| Crystal | Space group | System | observed | Method | Remark | Result |
|---|---|---|---|---|---|---|
| ordered Sc₀.₅Al₀.₅N | P4/mmm | +1.6% biaxial strain in the (100) plane | - | PET-OMAD-S+D3(BJ) (machine-learned potential) | - | strain energy E_s 7.990 meV atom⁻¹; avg. in-plane stress (+ = tension) 8.141 GPa |
| SrCaTa2O6 | I-42m | - | - | r2SCAN | - | average DOS within approximately ±0.2 eV of the Fermi level 0.261 states/eV per atom |
| Pt3S2Se4 | P-3m1 | +1.5% uniaxial strain along [11-20] | - | PBE+D3(BJ) | - | mean lateral strain ε_lat -0.585 % |
| TaCo₂ | Fd3̄m | - | - | LDA | - | magnetic moment per atom 0.14 μ_B/atom |
| CsKPtCl₃Br₃ | R3m | on the lattice of CsRbPtCl3Br3 | - | PBE | - | K_0 7 GPa |
| cubic perovskite lead metastannate | - | at 3 GPa | - | PBE | doubtful | directional harmonic mean hole mass ⟨1/m_h*⟩⁻¹ 1.462 m₀ |
| wurtzite cadmium telluride | - | - | CdTe (P63mc): band gap = 1.47 eV (film, UV-Vis absorption) | HSE06@PBE | - | computed energy band gap 1.49 eV |
| BiSbSe3 | R3m | +1% biaxial strain in the (0001) plane, other dimensions held | - | PBE+D3(BJ) | - | lowest zone-centre optic mode frequency (negative when imaginary) 46.97 cm-1 |
| ordered Cd₀.₈Hg₀.₂Se | I4̄m2 | +3% biaxial strain in the (100) plane, other dimensions held | - | LDA | - | strain energy E_s 18.94 meV atom⁻¹; avg. in-plane stress (+ = tension) 3.379 GPa |
| GeBiSbSe₄ | I4̄m2 | - | - | PBEsol | - | lowest zone-centre optic mode frequency (negative when imaginary) -84.23 cm-1 |
| wurtzite indium antimonide | P6₃mc | - | InSb (F-43m): volume = 33.98 Å³/atom (diffraction) | PET-MAD-S 1.6+D3(BJ) (machine-learned potential) | - | cell volume per atom 34.4 A^3/atom |
| ordered AlSe₀.₇₅S₀.₂₅ | P3m1 | - | - | PET-OMAD-S+D3(BJ) (machine-learned potential) | - | cell volume per atom 22.5 A^3/atom |
| In3GaP4 | P-43m | -2.4% uniaxial strain along [110] | In0.75Ga0.25P (P63mc): band gap = 1.6 eV (nanostructure, 10 K, photoluminescence assigned to band-to-band emission) | PBE0@PBE | - | computed lowest direct band-gap energy E_dir 2.232 eV |
| Ge₄S₂SeTe | Pm | +3% biaxial strain in the (001) plane, other dimensions held | - | HSE06@PBE | - | computed energy band gap 1.25 eV |
| Fe2GaB2 | Cmmm | - | - | LDA (VWN) | - | average DOS within approximately ±0.2 eV of the Fermi level 0.541 states/eV per atom; electron spin polarization in an energy window around E_F -8.64 %; largest single-site spin moment (m_max) 1.268 μ_B |
| HfSi₂O₆ | C2/c | - | - | PBE | - | avg. NN distance at the Hf site (6 neighbors) 2.103 Å |
| HfSnS₂Se₂ | - | freestanding sheet | - | PBEsol | - | average DOS within approximately ±0.2 eV of the Fermi level 0.174 states/eV per atom |
| 2H delafossite cuprous aluminate | - | at 4 GPa | CuAlO2 (R-3m) at ambient pressure: static permittivity = 5.5 (single crystal, along c, polarized infrared reflectance) | PBEsol | - | static dielectric constant ε_0 9.5 |
| La₂YScO₆ | Amm2 | at 5 GPa | - | PBEsol | - | CBM effective mass 0.96 m₀ |
| BiMnO₂S | P4mm | - | - | r2SCAN+rVV10 | - | computed energy band gap 0.00 eV |
| TaRuCo2 | P4/mmm | - | - | r2SCAN+rVV10 | without LO-TO splitting | highest phonon wavenumber at q = 0 (without LO–TO splitting) 247 cm-1 |
| L21 TmCu₂In | - | - | - | PBE | - | magnetic moment per atom 0.36 μ_B/atom |
| mullite-type Bi₂Al₄O₉ | - | -1% uniaxial strain along [010] | - | PBE | - | directional harmonic mean hole mass ⟨1/m_h*⟩⁻¹ 2.228 m₀; strain energy E_s 0.558 meV atom⁻¹; σ (uniaxial, tension positive) -1.427 GPa |
| PbTiN₂ | P3m1 | - | - | PBE+D3(BJ) | - | lattice constant a 3.334 Å; cell length c 7.091 Å; ρ 6.888 g/cm^3; mean distance to the closest neighbouring atom 2.014 Å |
| Pb₇S₆Se | C2/m | +2% uniaxial strain along [001] | - | PBE | - | cell volume per atom 27.7 A^3/atom |
| Y2GaSbN4 | P3m1 | at 3 GPa | - | PBE | - | cell volume per atom 16.1 A^3/atom |
| Li₂TaNbO₆ | Amm2 | +1.5% biaxial strain in the (100) plane, other dimensions held | - | HSE06@PBE | - | computed lowest direct band-gap energy E_dir 5.498 eV |
| MnZnSb₂O₇ | C2 | +1.6% uniaxial strain along [010] | - | LDA | - | magnetic moment per atom 0.45 μ_B/atom |
| HfGeSi₂O₈ | I4̄m2 | - | - | PBE | - | directional harmonic mean hole mass ⟨1/m_h*⟩⁻¹ 2.103 m₀ |
| MnBi₂Se₄ | C2/m | - | ordered moment = 3.45 μB (single crystal, for Mn, 4.2 K, single-crystal neutron diffraction) | PBEsol | - | largest single-site spin moment (m_max) 4.073 μ_B |
| ordered Mg₀.₅Zn₀.₅O | R3m | -2.4% biaxial strain in the (0001) plane | - | PBEsol | - | lowest zone-centre optic mode frequency (negative when imaginary) 105.2 cm-1; one-third of the trace of the high-frequency dielectric tensor 3.811 |
| HgZnSSe | Pmm2 | - | - | MACE-MPA-0 (machine-learned potential) | - | K_0 52 GPa |